First-principles data

MACE-MPA-0 (machine-learned potential) run on In2MnZnF6 in Fm-3m (remark: without LO-TO splitting) finished: maximum zone-center phonon frequency (no LO-TO splitting) = 422 cm-1
MACE-MPA-0 (machine-learned potential) run on MgTiGa2 in P4/mmm (remark: without LO-TO splitting) finished: maximum zone-center phonon frequency (no LO-TO splitting) = 287 cm-1
PET-OMat-S (machine-learned potential) run on NbPd2 in Immm, -3% biaxial strain in the (100) plane (remark: without LO-TO splitting) finished: maximum zone-center phonon frequency (no LO-TO splitting) = 213 cm-1
HSE run on GaVO4 (gallium orthovanadate) in F-43m (remark: without LO-TO splitting) finished: maximum zone-center phonon frequency (no LO-TO splitting) = 1069 cm-1
HISS run on α-titanium in P6_3/mmc, +1.2% biaxial strain in the (10-10) plane (remark: without LO-TO splitting) finished: maximum zone-center phonon frequency (no LO-TO splitting) = 194 cm-1
GGA-PBEsol run on Pt2Au in I4/mmm (remark: without LO-TO splitting) finished: maximum zone-center phonon frequency (no LO-TO splitting) = 164 cm-1
r²SCAN run on ScAg2GaS4 in I-4 (remark: without LO-TO splitting) finished: maximum zone-center phonon frequency (no LO-TO splitting) = 361 cm-1
r²SCAN run on CrB-type niobium monoboride, -1.6% biaxial strain in the (001) plane (remark: without LO-TO splitting) finished: maximum zone-center phonon frequency (no LO-TO splitting) = 592 cm-1
r²SCAN run on Zn7SeTe6 in R3m (remark: without LO-TO splitting) finished: maximum zone-center phonon frequency (no LO-TO splitting) = 222 cm-1
r²SCAN run on Au2Ni3 in I4/mmm, at 3 GPa (remark: without LO-TO splitting) finished: maximum zone-center phonon frequency (no LO-TO splitting) = 234 cm-1
PET-OMat-S (machine-learned potential) run on Hf4N in Pm-3m, -2.25% uniaxial strain along [001] (remark: without LO-TO splitting) finished: maximum zone-center phonon frequency (no LO-TO splitting) = 532 cm-1
r²SCAN run on MgCdHg2Se4 in I-42m, +0.8% uniaxial strain along [100] (remark: without LO-TO splitting) finished: maximum zone-center phonon frequency (no LO-TO splitting) = 274 cm-1
r²SCAN run on TiPtAuAg in I-4m2 (remark: without LO-TO splitting) finished: maximum zone-center phonon frequency (no LO-TO splitting) = 210 cm-1
rVV10 run on Ga2TeS in P6_3mc, at 3 GPa (remark: without LO-TO splitting) finished: maximum zone-center phonon frequency (no LO-TO splitting) = 305 cm-1
GGA-PBEsol run on Mo2Cr3Fe in R-3m, +3% uniaxial strain along [11-20] (remark: without LO-TO splitting) finished: maximum zone-center phonon frequency (no LO-TO splitting) = 381 cm-1
GGA-PBEsol run on AuBiOTe in Cmme, at 3 GPa (remark: without LO-TO splitting) finished: maximum zone-center phonon frequency (no LO-TO splitting) = 386 cm-1
r²SCAN run on anti-NiAs-type niobium mononitride, +1% biaxial strain in the (11-20) plane (remark: without LO-TO splitting) finished: maximum zone-center phonon frequency (no LO-TO splitting) = 647 cm-1
MACE-MPA-0 (machine-learned potential) run on RuCoNiAl3 in P4mm, +2% biaxial strain in the (110) plane, other dimensions held (remark: without LO-TO splitting) finished: maximum zone-center phonon frequency (no LO-TO splitting) = 309 cm-1
r²SCAN run on K2Li2TiSe4 in C2/m (remark: without LO-TO splitting) finished: maximum zone-center phonon frequency (no LO-TO splitting) = 441 cm-1
r²SCAN run on TaNb3As2P2 in Cm, -1.2% biaxial strain in the (001) plane (remark: without LO-TO splitting) finished: maximum zone-center phonon frequency (no LO-TO splitting) = 394 cm-1
rVV10 run on InAs (indium(III) arsenide) in P4/nmm (remark: without LO-TO splitting) finished: maximum zone-center phonon frequency (no LO-TO splitting) = 171 cm-1 [expt.: InAs (F-43m): highest zone-centre phonon 214.8 cm⁻¹]
SevenNet-l3i5+D3(BJ) (machine-learned potential) run on pyrophyllite dehydroxylate (Al2Si4O11), -1.5% uniaxial strain along [010] (remark: without LO-TO splitting) finished: maximum zone-center phonon frequency (no LO-TO splitting) = 1111 cm-1
GGA-PBEsol run on BaSrSeSO8 in P3m1, +1% biaxial strain in the (10-10) plane, other dimensions held (remark: without LO-TO splitting) finished: maximum zone-center phonon frequency (no LO-TO splitting) = 1136 cm-1
GGA-PBEsol run on Cs2NaRhF6 in Fm-3m (remark: without LO-TO splitting) finished: maximum zone-center phonon frequency (no LO-TO splitting) = 510 cm-1